Calculated properties

1. NiPd in Pm-3m, at 1.5 GPa: PBE net magnetization 0.52 μB per atom
2. MoVS4 in P-6m2, -2.4% biaxial strain in the (0001) plane, other dimensions held: PBE+D3(BJ) net magnetization 0.10 μB per atom
3. NiIn in P3m1, on the lattice of AgIn: PBEsol net magnetization 0.10 μB per atom
4. PtNi5 in P2/m: WC net magnetization 0.58 μB per atom
5. CoFePt2Ni4 in Pmmm, +1.6% biaxial strain in (001), no Poisson relaxation: PBE net magnetization 1.04 μB per atom
6. Na2NiCr3O8 in R-3m: PBE+U net magnetization 0.57 μB per atom
7. Ti2CrCN2 in P-3m1, -2.25% (11-20) biaxial strain: r2SCAN+rVV10 net magnetization 0.39 μB per atom
8. Fe3Cu4In in Pmmm: r2SCAN net magnetization 1.03 μB per atom
9. perovskite-type Mn4C in Pm-3m, -2% biaxial strain in the (111) plane: optB86b-vdW (remark: doubtful) net magnetization 0.04 μB per atom
10. Bi2Cr2O7 in Fd-3m: PBE+U net magnetization 0.71 μB per atom
11. Mn3NiN in P4/mmm, +1% uniaxial strain along [110]: r2SCAN net magnetization 1.95 μB per atom
12. NiTiO3 in R3c: r2SCAN net magnetization 0.00 μB per atom [experimental value: NiTiO3 (R-3): saturation moment per atom = 0.446 μB (in a saturating field, 1.5 K, pulsed-field magnetisation)]